Calculated properties

Cu2AuCl3 (Cmc2_1) by SevenNet-0 (machine-learned potential) (remark: doubtful: it relaxed to a cell whose proportions differ from the given one's by over 8%) -> formation energy -0.32 eV atom⁻¹
glaserite NaK3S2O8, ε_biax = +1.2% in the (10-10) plane by DFT-PBEsol -> average volume per atom 14.7 Å^3/atom; vs experiment: unstrained NaK3S2O8 (P-3m1): volume 14.59 Å³/atom (diffraction)
nickel (Ni) (P6_3/mmc) by EAM (force field) -> average volume per atom 10.9 Å^3/atom; vs experiment: Ni (Fm-3m): volume 10.94 Å³/atom (293 K, diffraction)
beta-cesium chloride by PBE+D3(BJ) -> average volume per atom 42.3 Å^3/atom; vs experiment: volume 43.24 Å³/atom (diffraction)
Pd3Co (Pm-3m) by DFT-PBEsol -> average volume per atom 13.7 Å^3/atom
GaInTe3 (R32) by PET-MAD-S 1.6 (machine-learned potential) -> average volume per atom 30.3 Å^3/atom
MnCa3O4 (P4/mmm) by DFT-PBEsol (remark: not the ground state) -> Debye temperature from elastic wave velocities 627.2 K
SnHf3O8 (P-43m) by DFT (LDA) -> average volume per atom 10.6 Å^3/atom
YPd3Ge (P4mm) by DFT-PBE -> average volume per atom 18.6 Å^3/atom
ZrCoCe2O6 (Fm-3m) by DFT (r2SCAN) -> net magnetic moment μ 0.53 μ_B/atom
AlGaO3 (R32), ε_biax = -2.4% in the (10-10) plane by HSE06@PBE -> calculated lowest direct bandgap 5.776 eV; vs experiment: AlGaO3 (alloy, R-3c): band gap 6.45 eV (film, XPS energy-loss onset)
boron arsenide (BAs) (P6_3/mmc), ε_biax = -3% in the (0001) plane by r2SCAN+rVV10 -> lowest q = 0 optical phonon frequency ν_opt (minus sign if imaginary) 26.40 1/cm